Compound	Space group	Case	Functional	Calculated smallest direct gap [eV]	experiment
KTaO3	Pm-3m	-	GW (G₀W₀@PBE)	3.960	smallest direct gap 4.35 eV (single crystal, spectroscopic ellipsometry)
tetragonal AlScN$_{2}$	P-4m2	biaxial ε$_{∥}$ = -0.8%, (001) plane	r2SCAN+rVV10	3.357	-
zincblende zinc monoselenide	-	at 1 gigapascals	GLLB-SC	2.465	ZnSe (F-43m): band gap 2.7 eV (p-type)
rock-salt SrS	Fm-3m	+1.5% biaxial strain in the (001) plane, other dimensions held	HSE06@PBE	4.034	unstrained SrS (NaCl type, Fm-3m): smallest direct gap 4.83 eV (single crystal, 2 K, direct gap at X point)
hexagonal boron nitride	P-6m2	at 3 gigapascals	GW (G₀W₀@PBE)	6.016	BN (hexagonal (h-BN), P63/mmc): smallest direct gap 6.4 eV (film, 300 K, photocurrent spectroscopy)
rock-salt BaO	Fm-3m	-	DFT (r2SCAN)	2.371	smallest direct gap 3.98 eV (NaCl type, single crystal, 2 K, direct gap at X point)
2H-aluminium nitride	-	at 10 gigapascals	DFT-PBEsol	4.489	AlN (2H, P63mc) at ambient pressure: band gap 6.2 eV (direct)
Li3Sb	Fm-3m	-	PBE+D3(BJ)	2.800	Li3Sb (Fm-3m): smallest direct gap 3.1 eV (film, optical)
wurtzite zinc monoxide	-	biaxial ε$_{∥}$ = -1.5%, (0001) plane	DFT-PBEsol	0.698	unstrained ZnO (P63mc): band gap 3.3 eV (298 K)
B1 barium monoselenide	-	uniaxial strain ∥ [110]: -0.5%	GW (G₀W₀@PBE)	3.303	unstrained BaSe (NaCl structure, Fm-3m): smallest direct gap 3.66 eV (2 K, at X)
hexagonal gallium mononitride	-	uniaxial strain ∥ [0001]: -2%	r2SCANh	3.139	unstrained GaN (wurtzite, P63mc): band gap 3.4 eV (at Γ)
cubic plumbous fluoride	-	-	GW (G₀W₀@PBEsol)	6.580	band gap 5.84 eV (298 K, reflectance)
YScGaN3	P3m1	-	WC	1.735	-
tetragonal Ge$_{3}$Si	P-4m2	biaxial ε$_{∥}$ = -3%, (001) plane	DFT (r2SCAN)	0.979	-
BeCdSSe	P3m1	-0.75% biaxial strain in the (0001) plane	DFT (LDA)	0.778	-
trigonal beryllium dichloride	P3$_{1}$21	-	DFT-PBE	6.517	-
β-cristobalite SiO2	I-42d	+3% biaxial strain in the (001) plane, other dimensions held	GLLB-SC	10.20	unstrained SiO2 (P42/mnm): optical gap 8.75 eV (single crystal, 290 K, optical absorption threshold)
rock-salt BaTe	Fm-3m	+2% biaxial strain in the (110) plane, other dimensions held	HSE06@PBE	2.611	-
SbPS4	I-4	-	optB88-vdW	0.997	-
half-Heusler titanium cobalt antimonide	-	at 8 gigapascals	GW (G₀W₀@PBE)	2.053	-
Ca$_{3}$PCl$_{3}$ perovskite	-	-	HSE06@PBE	2.866	-
rhombohedral silver hydrogen difluoride	R-3m	-	DFT-PBE	1.690	-
In2AlN3	I-4m2	-	DFT (LDA)	0.610	-
2H-carborundum	P6$_{3}$mc	biaxial ε$_{∥}$ = +1.6%, (11-20) plane	GW (G₀W₀@PBEsol)	4.957	unstrained SiC (cubic, F-43m): smallest direct gap 6.0 eV (300 K)